Calculated properties

[r2SCAN+rVV10] TaRuN (space group P4/nmm, No. 129): average volume per atom = 11.9 A^3/atom
[PBE+D3(BJ)] AuSb₂ (space group Fm3̄m, No. 225): average volume per atom = 26.0 A^3/atom; vs experiment: volume = 24.57 Å³/atom (diffraction)
[r2SCAN] MnBi₂Te₄, 2D sheet: largest single-site spin moment (m_max) = 4.331 μB
[PET-OMAD-S (machine-learned potential)] Sr2Zr2As3Cl3 (space group Amm2): lowest ω_opt(Γ) (< 0 if imaginary) = -39.92 1/cm
[MACE-MPA-0 (machine-learned potential)] TiTaNbIr₉ (space group P4mm, No. 99) (remark: without LO-TO splitting): ω_max(Γ) = 227 1/cm
[PET-MAD-S 1.6 (machine-learned potential)] anti-CdCl2-type Cs2O (space group R-3m), -2.25% biaxial strain in the (0001) plane, other dimensions held (remark: doubtful: it relaxed to a cell whose proportions differ from the given one's by over 8%): lowest ω_opt(Γ) (< 0 if imaginary) = 55.55 1/cm
[PBE+D3(BJ)] B6N5Sb (space group Cm): average volume per atom = 12.4 A^3/atom
[r2SCAN] Pb₂MnFeO₆ (space group P4/mmm, No. 123): near-Fermi-level density of states (DOS, window half-width ≈ 0.2 eV) = 0.252 states/eV per atom, spin polarization near the Fermi level = 77.44 %, largest single-site spin moment (m_max) = 3.380 μB